According to PBEsol+SOC, NaAgMnH6 in F-43m (remark: doubtful) has a hole mass (harmonic mean over directions) of 0.537 m_e.
According to LDA, Cu2InAlO4 in P2/m (at 4.5 GPa) has a hole mass (harmonic mean over directions) of 1.045 m_e.
At the r2SCAN level, Fr2KGaCl6 in Fm-3m (remark: doubtful) shows a hole mass (harmonic mean over directions) of 2.489 m_e.
At the mBJ level, alpha-cristobalite germanium dioxide shows a hole mass (harmonic mean over directions) of 3.617 m_e.
According to PBEsol, Ca2AuO2Cl in R-3m (-1% equibiaxial strain in (0001)) (remark: doubtful) has a hole mass (harmonic mean over directions) of 7.083 m_e.
At the OFR2 level, Ga2STe2 in Imm2 shows a hole mass (harmonic mean over directions) of 0.414 m_e.
According to r²SCAN+D3(BJ)+SOC, CI3F3Si in C2/m (at 3 GPa) has a hole mass (harmonic mean over directions) of 1.301 m_e.
According to LDA, SrCaZr3O8 in Cm (remark: doubtful) has a hole mass (harmonic mean over directions) of 2.034 m_e.
Experiment gives CO2 (solid, Pa-3) a Young's modulus of 13.12 GPa (80 K). At the r²SCAN+D3(BJ) level, carbon dioxide in R-3m shows a hole mass (harmonic mean over directions) of 2.941 m_e, a shear modulus (Hill average) of 5.26 GPa, a Young's modulus (Hill average) of 13.18 GPa, an elastic constant C11 of 17.77 GPa and an elastic constant C12 of 7.87 GPa.
At the r2SCAN level, Ca3HfZrO7 in I4mm shows a hole mass (harmonic mean over directions) of 1.374 m_e.
At the rev-vdW-DF2 level, C20H8N2S4 in P21 (at 6 GPa) shows a hole mass (harmonic mean over directions) of 1.254 m_e.
At the SOGGA11 level, LiSrHfNbO6 in F-43m (remark: doubtful) shows a hole mass (harmonic mean over directions) of 1.614 m_e.
According to optB88-vdW, Ga3Al3Sb2PAs3 in Cm (+1.5% [100] uniaxial strain) has a hole mass (harmonic mean over directions) of 0.166 m_e.
According to revTPSS, Ag3P11 in Cm (at 3 GPa) has a hole mass (harmonic mean over directions) of 0.321 m_e.
According to r2SCAN, Nb2SnO6 in C2/c has a hole mass (harmonic mean over directions) of 0.966 m_e.
Experiment gives unstrained FeSi2 (Cmce) a hole mass of 0.9 m_e (multi-band fit to Udono's measured conductivity). According to r2SCAN, FeSi2 in Cmce (-3% biaxial strain in the (100) plane) has a hole mass (harmonic mean over directions) of 0.888 m_e, an energy relative to the unstrained cell of 36.24 meV/atom and a mean in-plane stress, positive in tension of -16.67 GPa.